Q: What does r²SCAN+rVV10 give for rock-salt LaTe?
A: The compression modulus is 61 GPa.
Experimentally, it has a bulk modulus of 60.6 GPa.